{"compound": "Pd₆NiBi", "space_group": "P4/mmm, #123", "system": "ε_[001] = +2%, uniaxial", "method": "PBEsol", "average transverse strain [%]": -0.841}
{"compound": "ordered GaAs₀.₈Sb₀.₂", "space_group": "R3̄m, #166", "method": "HSE06", "remark": "doubtful: it includes the strain energy of another functional's geometry", "ΔH_f [eV/atom]": -0.03}
{"compound": "Y₂Ni₄AlSi₃", "space_group": "P4̄m2, #115", "method": "r2SCAN", "atomic volume [Å3/atom]": 15.0}
{"compound": "Co₂RhAl", "space_group": "P4/mmm, #123", "method": "HSE06", "lowest zone-centre optic mode frequency (negative when imaginary) [cm^-1]": 162.1}
{"compound": "L10 CoPt", "space_group": "P4/mmm", "system": "+3% biaxial strain in the (001) plane", "method": "rSCAN", "atomic volume [Å3/atom]": 13.7, "measured": "unstrained CoPt (P4/mmm): volume = 13.34 Å³/atom (diffraction)"}
{"compound": "LaY₅IrSe₂", "space_group": "Amm2, #38", "method": "PBEsol", "atomic volume [Å3/atom]": 24.3}
{"compound": "Ca₄Sn₂S₃O₅", "space_group": "Pm, #6", "system": "biaxially strained by +0.5% in the (001) plane", "method": "WC", "remark": "doubtful", "direction-averaged hole mass m_h (harmonic mean) [m₀]": 0.768}
{"compound": "AgAuGa2Se8", "space_group": "P-1", "method": "HSE06", "remark": "doubtful: it includes the strain energy of another functional's geometry", "ΔH_f [eV/atom]": -0.14}
{"compound": "Ga₄As₃N", "space_group": "Pm3̄m, #221", "method": "PET-OMat-S (machine-learned potential)", "compression modulus [GPa]": 79}
{"compound": "Mn₂PtPdNi₂", "space_group": "P4/mmm, #123", "system": "at 4 GPa", "method": "LDA", "atomic volume [Å3/atom]": 12.1}
{"compound": "ordered Be₂ZnSe₂.₅Te₀.₅", "space_group": "P3m1, #156", "method": "PET-OMat-S (machine-learned potential)", "atomic volume [Å3/atom]": 20.3}
{"compound": "ScCoBC", "space_group": "Pmc2₁, #26", "method": "HSE06", "calculated band gap [eV]": 0.00}